{"compound": "LaAlWO6", "space_group": "P312, trigonal", "method": "GGA-PBEsol", "remark": "without LO-TO splitting", "highest-frequency Γ mode without LO–TO splitting [cm⁻¹]": 804}
{"compound": "YGaCO", "space_group": "R-3m, rhombohedral", "system": "-4.5% uniaxial deformation along [1-100]", "method": "r²SCAN", "cell parameter along the c axis [Å]": 31.76, "volumetric mass density [g/cm³]": 5.814, "mean nearest-neighbour distance [Å]": 2.065, "shortest O–neighbor distance in the first coordination shell [Å]": 1.933, "distance from O to its farthest first-shell neighbor [Å]": 1.933, "average transverse strain [%]": 1.115}
{"compound": "Rb2NaRhI5Br", "space_group": "Cm", "method": "DFT-LDA", "remark": "doubtful", "mean electronic dielectric constant ε∞": 4.641, "direction-averaged n(0)": 2.154}
{"compound": "YSeO3F", "space_group": "P21/m, monoclinic", "method": "GGA-PBEsol", "volume [Å^3/atom]": 16.5}
{"compound": "La2Ag3Zn", "space_group": "Cm, monoclinic", "method": "PET-OMat-S (machine-learned potential)", "volume [Å^3/atom]": 24.2}
{"compound": "CdSn3Se4", "space_group": "P4/mmm, tetragonal", "system": "+1.5% shear, axes [100] and [001]", "method": "r²SCAN", "mean nearest-neighbour distance [Å]": 2.886, "shortest Se–neighbor distance in the first coordination shell [Å]": 2.829, "distance from Se to its farthest first-shell neighbor [Å]": 3.080}
{"compound": "Al2SeS", "space_group": "R3m", "system": "on the lattice of In2SeS", "method": "HSE", "theoretical minimum direct band gap [eV]": 0.907}
{"compound": "In5PAs3Sb", "space_group": "Imm2", "method": "PET-OMAD-S (machine-learned potential)", "volume [Å^3/atom]": 28.8}
{"compound": "Ni8Sn", "space_group": "I4/mmm", "system": "-3% biaxial strain in the (001) plane", "method": "PBEsol+DMFT", "highest long-lived on-site d-electron moment in the paramagnetic (PM) phase [μB]": 0.216, "maximum short-time (τ = 0) d-shell moment [μB]": 1.016, "ratio of the quasiparticle effective mass to the band mass": 1.937}
{"compound": "ordered Mg0.5Zn0.5O", "space_group": "Cmmm, orthorhombic", "system": "(001)-plane biaxial strain: -1.5%", "method": "rigid-ion Morse (force field)", "volume [Å^3/atom]": 12.2}
{"compound": "ordered Ge0.25Si0.75", "space_group": "P-4m2, tetragonal", "system": "biaxially strained by +1.5% in the (001) plane, cell otherwise fixed", "method": "HSE", "theoretical minimum direct band gap [eV]": 1.160}
{"compound": "Te2As2S", "space_group": "R-3m, rhombohedral", "method": "HSE06+D3(BJ)", "theoretical energy band gap [eV]": 0.92}
{"compound": "Zr2S", "space_group": "P63/mmc", "method": "r²SCAN+SOC", "volume [Å^3/atom]": 20.4}
{"compound": "Zr2Ti2GeSi", "space_group": "P4mm, tetragonal", "system": "(001)-plane biaxial strain: +2%", "method": "r²SCAN", "volume [Å^3/atom]": 18.4}
{"compound": "MgMn3SeTe3", "space_group": "C2, monoclinic", "method": "optPBE-vdW", "theoretical energy band gap [eV]": 1.30}
{"compound": "FrPtCl5F", "space_group": "Cm, monoclinic", "method": "GGA-PBEsol", "volume [Å^3/atom]": 27.3}
{"compound": "La3Ga", "space_group": "I4/mmm, tetragonal", "method": "HSE", "near-Fermi-level density of states (DOS, window half-width ≈ 0.2 eV) [states/eV per atom]": 1.084, "mean Fermi speed [10⁵ m/s]": 4.262}
{"compound": "CsRbAu2F8", "space_group": "Imm2, orthorhombic", "method": "SG4", "formation enthalpy [eV atom⁻¹]": -1.70}
{"compound": "Co3Si", "space_group": "Pm-3m, cubic", "method": "HSE", "softest optical mode frequency at q = 0 (negative if unstable) [cm⁻¹]": 188.9}
{"compound": "Au2AgNiIn2", "space_group": "P-4m2, tetragonal", "method": "GGA-PBEsol", "softest optical mode frequency at q = 0 (negative if unstable) [cm⁻¹]": 56.03}
{"compound": "Cd3Zn3Se5Te", "space_group": "P3m1, trigonal", "method": "PET-MAD-S 1.6 (machine-learned potential)", "volume [Å^3/atom]": 26.7}
{"compound": "Sb2S2Se", "space_group": "R-3m", "system": "-2.25% biaxial strain in the (0001) plane, other dimensions held", "method": "HSE06+D3", "theoretical energy band gap [eV]": 0.92, "expt.": "Sb2S2Se (alloy, Pnma): band gap 1.42 eV (film, optical transmission)"}
{"compound": "Na2RuCl6", "space_group": "R-3, rhombohedral", "system": "same cell size and shape as Na2RuBr6", "method": "OFR2", "near-Fermi-level density of states (DOS, window half-width ≈ 0.2 eV) [states/eV per atom]": 0.782, "spin polarization ratio near the Fermi energy [%]": -100, "highest spin moment of any atom [μB]": 1.459}
{"compound": "YTaAs", "space_group": "I4/mmm, tetragonal", "system": "(001)-plane biaxial strain: +0.75%", "method": "r²SCAN", "near-Fermi-level density of states (DOS, window half-width ≈ 0.2 eV) [states/eV per atom]": 0.570, "strain energy Es [meV/atom]": 1.986, "mean in-plane stress σ∥ (positive = tensile) [GPa]": 2.017}